First-principles data

We ran MACE-MPA-0 (machine-learned potential) on Ca4Ir2Ni2AlGa in C2 and found that its shear modulus (VRH average) is 36.78 GPa, its modulus of elasticity (Hill average) is 93.96 GPa, its Voigt-Reuss-Hill Poisson ratio ν_VRH is 0.277, its longitudinal wave speed cL in a polycrystal is 4.385 km/s, its shear sound speed (polycrystalline) is 2.434 km/s and its Debye characteristic temperature from elastic data is 295.9 K.

We ran AM05 on Mg4ZnSeTe4 in I-4m2 and found that its heat of formation is -0.77 eV/atom.

When Pd2Ge3 in P63/mmc is calculated with PBEsol (remark: doubtful), the unit cell dimension c is 12.48 Å.

When InGaNSb in Pmmm is calculated with HSE06 (remark: doubtful: it includes the strain energy of another functional's geometry), the heat of formation is 1.08 eV/atom.

We ran AM05 on Sc2PSbO8 in Cmmm (remark: doubtful: it includes the strain energy of another functional's geometry) and found that its heat of formation is -2.36 eV/atom.

We ran GW (G0W0@r2SCAN) on Pb3MgSe4 in I4/mmm and found that its calculated minimum direct band gap is 1.010 eV and its median ħω of optical transitions is 3.492 eV.

When CsBaBi in P4/nmm (at 3 gigapascals) is calculated with SG4 (remark: doubtful), the electron effective mass is 0.92 m_e.

We ran HSE06 on L21 MnIr2Ga and found that its density of states within about 0.2 eV of the Fermi energy is 0.274 states/eV per atom, its spin polarization near EF is 54.53 % and its highest spin moment of any atom is 4.018 μB.

We ran r2SCAN on Rb3KCu2Sb2 in Pm (uniaxial strain ε = -1.2% along [100]) and found that its length of lattice vector a is 6.463 Å, its b-axis lattice constant is 6.527 Å, its unit cell dimension c is 7.060 Å, its ρ_calc is 3.917 g/cm3, its average nearest-neighbor distance ⟨dNN⟩ is 3.054 Å and its shortest K nearest-neighbour distance is 3.602 Å.

We ran r2SCAN+D3(BJ) on ScSb3Se4Te2 in Cm (uniaxial strain ε = -1% along [010]) and found that its electron effective mass is 0.32 m_e.

When MgTe in P4_2/mnm (+1% axial strain along [100] at fixed cross-section) is calculated with HSE06, the calculated minimum direct band gap is 3.248 eV, the median ħω of optical transitions is 6.023 eV, the E(ε) − E(0) is 0.370 meV atom⁻¹ and the uniaxial normal stress (compression negative) is 0.372 GPa. Experiment gives unstrained MgTe (F-43m) a band gap of 3.6 eV.

When LuGa2Al4P7 in Imm2 is calculated with r2SCAN, the calculated minimum direct band gap is 1.563 eV.